Crystal, Symmetry, System, Theory, Remark, Result, measured
cubic Ba2YTaO6, -, -, PET-OMAD-S (machine-learned potential), -, shear modulus (Hill average) 79.23 GPa; Young's modulus (Hill average) 200.5 GPa; elastic constant C11 291.5 GPa; elastic constant C12 68.07 GPa; elastic constant C44 62.78 GPa; Poisson's ratio (Hill average) 0.266, -
RbCl, Fm-3m, on the lattice of KCl, PBE, -, shear modulus (Hill average) 9.46 GPa; Young's modulus (Hill average) 25.50 GPa; elastic constant C11 66.09 GPa; elastic constant C12 8.97 GPa; elastic constant C44 3.50 GPa, "unstrained RbCl (NaCl structure, Fm-3m): Young's modulus = 19.73 GPa (polycrystal, 298 K, Voigt-Reuss-Hill average of single-crystal constants, from single-crystal elastic constants); unstrained RbCl (rock salt, Fm-3m): shear modulus = 7.63 GPa (295 K, Hill average from single-crystal stiffnesses, ultrasonic pulse)"
galena (PbS), "Fm-3m, No. 225", -, LDA, -, shear modulus (Hill average) 35.58 GPa; Young's modulus (Hill average) 90.74 GPa; elastic constant C11 168.3 GPa; elastic constant C12 16.77 GPa; elastic constant C44 20.28 GPa; Poisson's ratio (Hill average) 0.275, "shear modulus = 31.9 GPa (galena, single crystal, 298 K), Young's modulus = 71.5 GPa (galena), C11 = 127 GPa (rock salt, 300 K), C12 = 28.9 GPa (galena, 298 K), C44 = 25 GPa (galena, single crystal, 298 K), Poisson's ratio = 0.276 (isotropic average of measured elastic constants)"
In1 N2 Sc1, "P4/mmm, No. 123", -, PBE, -, shear modulus (Hill average) 111.5 GPa; Young's modulus (Hill average) 275.1 GPa; elastic constant C11 346.5 GPa; elastic constant C12 62.86 GPa; elastic constant C13 114.5 GPa, -
Ge2 Ni1 Ru2 Si1, "P3m1, No. 156", -, MACE-MPA-0 (machine-learned potential), -, shear modulus (Hill average) 10.27 GPa; Young's modulus (Hill average) 30.29 GPa; elastic constant C11 241.8 GPa; elastic constant C12 207.3 GPa; elastic constant C13 176.3 GPa; elastic constant C33 223.0 GPa, -
HfAgSi2, P4/nmm, -, PET-OMAD-S (machine-learned potential), -, shear modulus (Hill average) 68.11 GPa; Young's modulus (Hill average) 174.1 GPa; elastic constant C11 206.5 GPa; elastic constant C12 127.9 GPa; elastic constant C13 90.31 GPa; elastic constant C33 167.2 GPa, -
Ti, "Fm-3m, No. 225", -, MEAM (force field), -, shear modulus (Hill average) 41.97 GPa; Young's modulus (Hill average) 111.6 GPa; energy relative to the P6/mmm structure -49.85 meV/atom; Poisson's ratio (Hill average) 0.329; longitudinal speed of sound in a polycrystal 6.004 km/s; transverse speed of sound in a polycrystal 3.029 km/s, "Ti (P63/mmc): shear modulus = 44.8 GPa (99.0% Ti), Young's modulus = 115.7 GPa (293 K), Poisson's ratio = 0.345 (polycrystal), longitudinal speed of sound = 6100 m/s (typical value), transverse speed of sound = 3182 m/s (293 K)"
Nd1 Ni1 O3, "Pm-3m, No. 221", -, PET-OMat-S (machine-learned potential), not the ground state, shear modulus (Hill average) 93.20 GPa; Young's modulus (Hill average) 234.9 GPa; highest zone-centre vibration of the computed cell 659.3 cm⁻¹; Poisson's ratio (Hill average) 0.260; longitudinal speed of sound in a polycrystal 6.205 km/s; transverse speed of sound in a polycrystal 3.532 km/s, -
h-ScN, -, -, SevenNet-l3i5 (machine-learned potential), -, shear modulus (Hill average) 53.50 GPa; Young's modulus (Hill average) 140.7 GPa; Poisson's ratio (Hill average) 0.315, -
Cd1 S3 Te1 Zn3, "P3m1, No. 156", -, PET-OMAD-S (machine-learned potential), -, shear modulus (Hill average) 24.23 GPa; Young's modulus (Hill average) 64.27 GPa; elastic constant C11 95.42 GPa; elastic constant C12 47.17 GPa; elastic constant C13 37.06 GPa; elastic constant C33 123.0 GPa, -
Al3 Ga3 N5 P1, "P3m1, No. 156", -, PET-MAD-S 1.6 (machine-learned potential), -, shear modulus (Hill average) 87.95 GPa; Young's modulus (Hill average) 224.7 GPa; elastic constant C11 280.7 GPa; elastic constant C12 116.0 GPa; elastic constant C13 98.63 GPa; elastic constant C33 325.0 GPa, -
Br2 Ni1, "P-3m1, No. 164", at 3 GPa, rVV10, -, shear modulus (Hill average) 22.25 GPa; Young's modulus (Hill average) 58.22 GPa; largest spin moment on one atom 1.395 μB; Poisson's ratio (Hill average) 0.308, "Br2 Ni1 (CdCl2 type, R-3m) at ambient pressure: ordered moment = 2 μB (for Ni)"
Al4AsSb3, P3m1, -, PBE, -, shear modulus (Hill average) 29.68 GPa; Young's modulus (Hill average) 74.86 GPa; elastic constant C11 94.93 GPa; elastic constant C12 34.23 GPa; elastic constant C13 25.08 GPa, -
MgIr2O4, Fd-3m, -, PBE, -, shear modulus (Hill average) 40.74 GPa; Young's modulus (Hill average) 113.3 GPa; elastic constant C11 219.8 GPa; elastic constant C12 150.2 GPa; elastic constant C44 45.24 GPa, -
Mo4 S1 Se5 Te2, "Pm, No. 6", -, PET-OMAD-S+D3(BJ) (machine-learned potential), -, shear modulus (Hill average) 43.32 GPa; Young's modulus (Hill average) 107.6 GPa; Poisson's ratio (Hill average) 0.242, -
B2 AlRh, Pm-3m, -, SevenNet-l3i5 (machine-learned potential), -, shear modulus (Hill average) 48.40 GPa; Young's modulus (Hill average) 134.3 GPa; Poisson's ratio (Hill average) 0.388; longitudinal speed of sound in a polycrystal 5.766 km/s; transverse speed of sound in a polycrystal 2.469 km/s; elastic Debye temperature 348.1 K, -